First-principles data

Within DFT (r2SCAN), alpha-BIBO [C2] is found to have a calculated E_g (direct) of 4.93 eV. Within hybrid DFT (HSE06), Al(OH)F2 [C2/m] is found to have a calculated E_g (direct) of 7.33 eV. RbSnAsSe3 [Cm] was studied in hybrid DFT (HSE06), where its calculated E_g (direct) equals 1.91 eV. Within hybrid DFT (HSE06), CsK2CuO2 [P4_2/m] is found to have a calculated E_g (direct) of 3.05 eV. Within hybrid DFT (HSE06), CsLuTiO4 [P4/nmm] is found to have a calculated E_g (direct) of 3.60 eV, a mass density of 6.31 g/cc and a decomposition energy (negative if stable) of 70 meV/atom. Mg(PO2F2)2·2H2O [P-1] was studied in r²SCAN+rVV10, where its calculated E_g (direct) equals 6.31 eV. RbAsCl6 [R-3m] was studied in hybrid DFT (HSE06), where its calculated E_g (direct) equals 1.67 eV. Within DFT (r2SCAN), Ag6Si2O7 (silver disilicate) [P2/c] is found to have a calculated E_g (direct) of 0.83 eV. CsGeIBr2 [P4bm] was studied in hybrid DFT (HSE06), where its calculated E_g (direct) equals 0.84 eV. TlI-type stannous sulfide was studied in r²SCAN+rVV10, where its calculated E_g (direct) equals 0.91 eV. In experiments on SnS (alpha-SnS, orthorhombic Pnma), the smallest direct gap is 1.39 eV (single crystal, 27 K, spectroscopic ellipsometry). Within DFT (r2SCAN), CuNi2TeO6 [P-1] is found to have a calculated E_g (direct) of 0.91 eV. Within r²SCAN+U, FeNF3 [R-3m] is found to have a calculated E_g (direct) of 3.48 eV. Within hybrid DFT (HSE06), TlYbCl3 [Pnma] is found to have a calculated E_g (direct) of 2.57 eV. Within HSE06+D3, SnF2 (tin difluoride) [Fdd2] is found to have a calculated E_g (direct) of 5.14 eV and a mass density of 4.73 g/cc. Experiment gives SnF2 (monoclinic, C2/c) a density of 4.85 g/cm³. Li2BaCaI6 [Amm2] was studied in hybrid DFT (HSE06), where its calculated E_g (direct) equals 4.24 eV. defect chalcopyrite zinc selenogallate was studied in hybrid DFT (HSE06), where its calculated E_g (direct) equals 2.52 eV. Experiment gives it a band gap of 2.47 eV (powder, 295 K, diffuse reflectance). Within hybrid DFT (HSE06), Cd3Mn2S5 [I-4m2] is found to have a calculated E_g (direct) of 2.58 eV. Within hybrid DFT (HSE06), CsCdAlTe3 [P222_1] is found to have a calculated E_g (direct) of 2.10 eV. Within hybrid DFT (HSE06), Ca2Y2S5 [Cmcm] is found to have a calculated E_g (direct) of 2.83 eV. KHg4F5 [I4/mmm] was studied in hybrid DFT (HSE06), where its calculated E_g (direct) equals 2.79 eV. Cd2Mn3O8 [C2/m] was studied in hybrid DFT (HSE06), where its calculated E_g (direct) equals 3.28 eV. LiCoO2 (lithium cobalt dioxide) [I-42d] was studied in r²SCAN+U, where its calculated E_g (direct) equals 1.38 eV. Hg7O6Cl2 [P-1] was studied in r²SCAN+rVV10, where its calculated E_g (direct) equals 1.70 eV. Within DFT (r2SCAN), ZnVO3 [I4mm] is found to have a calculated E_g (direct) of 1.51 eV.